DFT results

BiZrLu (P4/nmm); r2SCAN meta-GGA; incompressibility: 81 GPa
CuCd2GaTe4 (I-42m); r2SCAN meta-GGA; formation energy: -0.43 eV per atom
V3NbAl2N2 (P3m1), -3% biaxial strain in the (11-20) plane; r2SCAN meta-GGA (remark: doubtful); E_strained − E_unstrained: 28.41 meV/atom
ordered Al₄.₅Ga₁.₅N (P3̄m1); HSEsol; computed bandgap: 0.00 eV
PdAl2F8 (C2/m); vdW-DF3-opt1 (remark: doubtful: it includes the strain energy of another functional's geometry); formation energy: -2.64 eV per atom
GaAuTeSe (P4mm); DFT (PBEsol); N(E) within ~0.2 eV of EF: 0.366 states/eV per atom
Pt₃PdLa₄Si₄ (C2), -1% biaxial strain in the (001) plane; PET-OMat-S (machine-learned potential); atomic volume: 22.3 Å³ per atom
BiTi₂ (I4/mmm), at 4 GPa; DFT (PBEsol); N(E) within ~0.2 eV of EF: 1.165 states/eV per atom
ordered Sn₀.₅Si₂.₅N₄ (Pm), +4.5% shear strain between [010] and [001]; r2SCAN meta-GGA; harmonic average of the effective mass of holes over crystal directions: 1.216 mₑ; median optical excitation energy: 9.890 eV; E_strained − E_unstrained: 6.530 meV/atom; τ_shear: 4.097 GPa
β-tungsten monoboride (Cmcm), +2.4% biaxial strain in the (001) plane; r2SCAN meta-GGA; N(E) within ~0.2 eV of EF: 0.421 states/eV per atom; mean carrier speed at the Fermi energy: 6.565 10⁵ m/s; E_strained − E_unstrained: 21.55 meV/atom; average in-plane stress (tensile positive): 13.02 GPa
Ba₅Se₂I₆ (C2/m); rev-vdW-DF2; me*: 0.84 mₑ
Al₂InSb₃ (Imm2); DFT-LDA; atomic volume: 30.0 Å³ per atom
CdLaPTe (R3̄m); HSE06 hybrid DFT; computed bandgap: 0.97 eV
GaBr2I (P63/mmc); DFT (PBEsol) (remark: doubtful: it relaxed to a cell whose proportions differ from the given one's by over 8%; without LO-TO splitting); highest phonon wavenumber at q = 0 (without LO–TO splitting): 202 1/cm
Ni₂MgSb (Fm3̄m); DFT (PBEsol) (remark: without LO-TO splitting); highest phonon wavenumber at q = 0 (without LO–TO splitting): 284 1/cm
1T-Gd2CCl2 (P-3m1); TASK; computed bandgap: 1.01 eV; vs experiment: band gap = 0.39 eV (layered trigonal MXene-type, powder, UV-vis-NIR diffuse reflectance)
Al₂Ti₅C₃ MAX phase, +2% biaxial strain in the (11-20) plane, other dimensions held; r2SCAN meta-GGA; N(E) within ~0.2 eV of EF: 0.324 states/eV per atom; E_strained − E_unstrained: 12.29 meV/atom; average in-plane stress (tensile positive): 7.145 GPa
InAuNi₂ (Pm3̄m); r2SCAN meta-GGA; atomic volume: 14.4 Å³ per atom
Pd₃IrY₂ (R3̄m), at 12 GPa; DFT-LDA; N(E) within ~0.2 eV of EF: 0.737 states/eV per atom
Au3Cu (P63/mmc); r2SCAN meta-GGA; N(E) within ~0.2 eV of EF: 0.288 states/eV per atom; energy relative to the Pm3̄m phase: 5.63 meV/atom
ZnPt₆Re (P4/mmm); DFT-LDA; N(E) within ~0.2 eV of EF: 0.796 states/eV per atom
InI (indium(I) iodide) (Fm3̄m), on the lattice of InAt; DFT (PBEsol); computed bandgap: 0.98 eV
BiTlLiCs (R3m); HSE12; computed min. direct gap: 1.168 eV; harmonic average of the effective mass of holes over crystal directions: 0.347 mₑ
SrBaSTe (R3m); DFT (PBEsol); low-frequency dielectric constant: 13.1
CuCoPt₄Ru₂ (C222); DFT (PBEsol); formation energy: 0.05 eV per atom
RbBi2 (Fd-3m); r2SCAN meta-GGA (remark: doubtful: the k-mesh, or the interpolation on it, may be too coarse); N(E) within ~0.2 eV of EF: 0.292 states/eV per atom
YPb₂SbO₆ (Fm3̄m), on the lattice of Ba2YSbO6; GW (G0W0 from r2SCAN); energy at which optical absorption first reaches 10 per micrometre: 3.808 eV; reflectivity at 589 nm: 17.96 %; real part of the complex refractive index at 589 nm: 2.471; imaginary refractive index (589 nm): 0.000; real part of the complex refractive index at 193 nm: 2.019; imaginary refractive index (193 nm): 1.813
Pb₆STe₅ (C2/m); r2SCAN meta-GGA (remark: doubtful); me*: 0.16 mₑ
Sn₅Co₄Fe (P4/mmm); r2SCAN meta-GGA; net spin moment: 0.47 μ_B/atom
Ru₃HfC (Pm3̄m), -1.6% biaxial strain in the (110) plane; DFT (PBEsol); atomic volume: 12.9 Å³ per atom
WSbBi (I4/mmm); rev-vdW-DF2; atomic volume: 25.6 Å³ per atom
LuSe (lutetium monoselenide) (P6₃/mmc); DFT (PBEsol); formation energy: -1.64 eV per atom